First-principles data

ordered In0.5Al0.5N (P3m1), +1% biaxial strain in the (0001) plane by PBEsol -> perpendicular strain ε_⊥ along the (0001) normal -0.589 %
BiNiY (F-43m), on the lattice of YPtBi by PBEsol (remark: doubtful: the smearing may have much effect on the result) -> lowest zone-center optical phonon frequency (negative if imaginary) 113.9 cm⁻¹
Cl2Se3 (P21/c), -2.4% uniaxial strain along [100] by SCAN -> effective mass of electrons 0.81 m₀
S2Sn, sheet by HSE06 -> calculated minimum direct band gap 2.759 eV
ordered W0.75Mo0.25S2 (Pmm2), +0.8% biaxial strain in the (010) plane by PBE+D3(BJ) -> distance from W to its farthest first-shell neighbor 2.413 angstrom, perpendicular strain ε_⊥ along the (010) normal -0.256 %
SnSi11 (P-4m2), +3% biaxial strain in the (001) plane by GFN1-xTB (tight binding) -> calculated band gap 0.23 eV
Al3As3InSb (Cm) by GW (G₀W₀@PBE) -> calculated minimum direct band gap 1.506 eV
Al2O6PbZr (P4/mmm) by LDA (remark: doubtful: it includes the strain energy of another functional's geometry) -> formation energy per atom -2.90 eV atom⁻¹
PTa (P-6m2) by PBEsol -> density of states within about 0.2 eV of the Fermi energy 0.144 states/eV per atom
Mo2CuNiAl8 (P4/mmm), -1.2% biaxial strain in the (100) plane by r2SCAN -> density of states within about 0.4 eV of the Fermi energy 0.184 states/eV per atom, strain energy E_s 3.401 meV/atom, avg. in-plane stress (+ = tension) -2.670 GPa
CuMnO6Se2 (P21/c) by r2SCAN -> net magnetic moment μ 0.40 μ_B/atom
O6RuSr2Ti (I4/m) by r2SCAN -> density of states within about 0.2 eV of the Fermi energy 0.567 states/eV per atom
spinel MgGa2O4 (Fd-3m) by GFN1-xTB (tight binding) -> volume per atom 11.0 Å^3/atom
LaLuO3 (P3m1), +1.6% biaxial strain in the (0001) plane, other dimensions held by MACE-MPA-0 (machine-learned potential) (remark: without LO-TO splitting) -> maximum zone-center phonon frequency (no LO-TO splitting) 495 cm⁻¹
O4Sn3Zn (P4mm) by PBEsol -> calculated minimum direct band gap 1.554 eV
Cd2S7SeZn6 (P3m1) by PBEsol+D3 -> harmonic mean of the directional hole effective masses 0.544 m₀
GeNi3PtSi3 (Pm), +4.5% biaxial strain in the (010) plane, other dimensions held by PBEsol -> average nearest-neighbor distance 2.374 angstrom, shortest bond length from Ge to its first coordination sphere 2.371 angstrom, distance from Ge to its farthest first-shell neighbor 2.561 angstrom
AlAsGaSb (Pmm2) by HSE06@PBE -> calculated minimum direct band gap 0.935 eV
Al2Ru (I4/mmm), +1% biaxial strain in the (001) plane by PBEsol (remark: without LO-TO splitting) -> maximum zone-center phonon frequency (no LO-TO splitting) 449 cm⁻¹
La2O6ScTi (Fm-3m) by r2SCAN -> calculated band gap 0.00 eV
SSeW (P-6m2), +4.5% biaxial strain in the (0001) plane, other dimensions held by GFN1-xTB (tight binding) -> strain energy E_s 46.63 meV/atom, avg. in-plane stress (+ = tension) 8.536 GPa
O8SiSnZn4 (F-43m), +1.2% shear strain between [110] and [001] by HSEsol -> calculated band gap 3.15 eV
Al3As2Sb (Imm2), +2.4% uniaxial strain along [100], other dimensions held by PBEsol -> strain energy E_s 5.027 meV/atom, applied uniaxial stress (σ > 0 for tension) 2.693 GPa
K4AgAuP2 (C2/m), C2/m order with 33% unlike pairs by PBE (remark: doubtful: it includes the strain energy of another functional's geometry) -> energy per atom referenced to the C2/m-ordered phase with 100% unlike pairs 1.022 meV/atom
B2CoFe2Mn (Cm) by PBEsol -> net magnetic moment μ 0.83 μ_B/atom
willemite-II N4Si3, -1.5% uniaxial strain along [111] by PBEsol -> lattice parameter along the a axis 6.436 angstrom, mass per unit volume 3.495 g cm⁻³, average nearest-neighbor distance 1.739 angstrom, shortest bond length from N to its first coordination sphere 1.737 angstrom, distance from N to its farthest first-shell neighbor 1.749 angstrom, average lateral strain 0.280 %; vs lab value: unstrained N4Si3 (phase not stated): density 3.18 g/cm³ (ceramic, >99% pure)
WMo3Te8 (Pmm2) by rev-vdW-DF2 -> volume per atom 25.7 Å^3/atom
ordered Ge0.3Si0.7 (Cm), -1.2% uniaxial strain along [100] by PBE -> effective mass of electrons 0.26 m₀
CaCu2O4Sr (P4/mmm) by MACE-MPA-0 (machine-learned potential) -> Hill-averaged shear modulus G_H 63.49 GPa, VRH Young's modulus 160.4 GPa, elastic constant C11 250.2 GPa, elastic constant C12 122.2 GPa, elastic constant C13 36.42 GPa, elastic constant C33 172.4 GPa
NbO2 (Fm-3m) by r2SCAN -> volume per atom 10.2 Å^3/atom; vs lab value: NbO2 (I41/a): volume 11.72 Å³/atom (diffraction)
BaO2STi (Pmm2), -1.6% biaxial strain in the (010) plane by MACE-MPA-0+D3(BJ) (machine-learned potential) -> volume per atom 17.1 Å^3/atom
AlGa3In2N6 (Cm) by WC -> calculated band gap 0.96 eV